First-principles data

Measurements on Ag2Mo2O7 (P-1) find a volume of 13.36 Å³/atom (diffraction). With r2SCAN, we obtain for triclinic silver dimolybdate an average volume per atom of 14 Å^3/atom. In experiments on unstrained TiFe2Ga (Fm-3m), the volume is 12.54 Å³/atom (diffraction). Calculations on TiFe2Ga (Fm-3m) (-0.75% biaxial strain in the (001) plane) with MACE-MPA-0 (machine-learned potential) yield an average volume per atom of 12 Å^3/atom. With r2SCAN, we obtain for FeGe4S2Te3 (Cm) a net spin moment of 0.3 μ_B/atom. Calculations on AlPt4 (I4/m) with PET-OMat-S (machine-learned potential) (remark: without LO-TO splitting) yield a maximum zone-center phonon frequency (no LO-TO splitting) of 222 cm-1. With PET-OMat-S (machine-learned potential), we obtain for Cr2TiVN4 (Cm) (remark: without LO-TO splitting) a maximum zone-center phonon frequency (no LO-TO splitting) of 614 cm-1. Calculations on NbSi (P63/mmc) with PBEsol yield a near-Fermi-level density of states (DOS, window half-width ≈ 0.4 eV) of 0.560 states/eV per atom and an energy per atom referenced to the Cmmm structure of -10.73 meV atom⁻¹. Calculations on C10H12Br2CuN4O2 (P-1) with rVV10 yield a largest atomic spin magnetic moment of 0.484 μ_B. Calculations on Al6NiRhW4 (P-3m1) with LDA yield a near-Fermi-level density of states (DOS, window half-width ≈ 0.4 eV) of 0.384 states/eV per atom. Calculations on N4S3SeSr10 (P1) (-1% biaxial strain parallel to (010)) with r2SCAN yield a mh* (harmonic average over directions) of 2.008 m_0, a strain energy per atom of 1.729 meV atom⁻¹ and a mean in-plane stress (negative in compression) of -1.097 GPa. With MACE-MPA-0 (machine-learned potential), we obtain for CoAl2 (Fddd) a lowest zone-center optical phonon frequency (negative if imaginary) of 93.12 cm-1. Calculations on HfRh5 (Cmmm) (+0.5% biaxial strain parallel to (001)) with r2SCAN yield a distance from Hf to its farthest first-shell neighbor of 2.794 Å and an out-of-plane strain ε⊥ for the (001) orientation of -0.497 %. With r2SCAN, we obtain for Al4PtRu3 (R-3m) a near-Fermi-level density of states (DOS, window half-width ≈ 0.2 eV) of 0.302 states/eV per atom. Calculations on Cl5HSi2 (P2_1/c) with LDA yield a calculated direct gap Eg,dir of 4.589 eV. With PBEsol, we obtain for AlNb3TiW3 (R3) (-0.75% axial strain in the [11-20] direction) a near-Fermi-level density of states (DOS, window half-width ≈ 0.2 eV) of 0.643 states/eV per atom, a strain energy per atom of 0.743 meV atom⁻¹ and an axial stress under uniaxial loading (tensile positive) of -1.943 GPa. In experiments on Cu2ZnGeS4 (tetragonal), the density is 4.3561 g/cm³ (calculated from X-ray cell). With r2SCAN, we obtain for Cu2ZnGeS4 (copper zinc germanium sulfide) (P-42m) a density of 4.413 g/cc, a mean nearest-neighbour (NN) spacing of 2.279 Å, a lattice parameter a of 5.272 Å, a lattice constant c of 5.326 Å and an average of the 4 shortest interatomic distances from the Ge site of 2.266 Å. With PBEsol, we obtain for La4SnSiGe4 (P4/m) an average volume per atom of 24 Å^3/atom. With HSE06+D3(BJ), we obtain for C2H8FN4O4P (Cc) (under an applied pressure of 1.5 GPa) a calculated direct gap Eg,dir of 6.637 eV. With r2SCAN, we obtain for As2CsO7V (C2) an average volume per atom of 19 Å^3/atom. Calculations on CoCuSe2 (P-4m2) (in the MnCoSe2 lattice) with HSE06 yield a near-Fermi-level density of states (DOS, window half-width ≈ 0.2 eV) of 0.419 states/eV per atom, a DOS spin polarization near EF of 15.23 % and a largest atomic spin magnetic moment of 2.430 μ_B. With r2SCAN, we obtain for LiUFe4Sb4 (Cmmm) a formation energy per atom of -0.1 eV per atom. With rVV10, we obtain for C25H20BrNO3 (P1) (under an applied pressure of 1.5 GPa) (remark: without LO-TO splitting) a maximum zone-center phonon frequency (no LO-TO splitting) of 3190 cm-1. With PET-OMat-S (machine-learned potential), we obtain for Cu3Pb (R-3m) a bulk elastic modulus of 89 GPa. With PBEsol+DMFT, we obtain for Al3Co4Ni (Immm) a calculated bandgap energy of 0.0 eV. With PBEsol, we obtain for MgHgCdTe3 (P3m1) an average volume per atom of 34 Å^3/atom. Calculations on AgBiCuK4Sb (Cm) with PET-OMAD-S (machine-learned potential) yield an average volume per atom of 33 Å^3/atom. With r2SCAN+SOC, we obtain for MoO8V2 (C2/m) (under an applied pressure of 6 GPa) (remark: doubtful: the gap is so narrow that the bands may be crossed or inverted) a calculated bandgap energy of 0.1 eV. With vdW-DF3-opt2, we obtain for HfS3SnTe (P3m1) a near-Fermi-level density of states (DOS, window half-width ≈ 0.2 eV) of 0.356 states/eV per atom. Calculations on C4NbScZr2 (Imma) with PET-OMAD-S (machine-learned potential) yield a formation energy per atom of -0.8 eV per atom. With HSE06, we obtain for a two-dimensional structure of C3NH5Br a calculated direct gap Eg,dir of 5.188 eV. With SG4, we obtain for ZnHg4Se2Te3 (I-4m2) a bulk elastic modulus of 46 GPa. With PBEsol, we obtain for Br2CaH4O2 (C2/m) an average volume per atom of 18 Å^3/atom. With rev-vdW-DF2, we obtain for As4KN3O6 (P6/mmm) an average volume per atom of 16 Å^3/atom.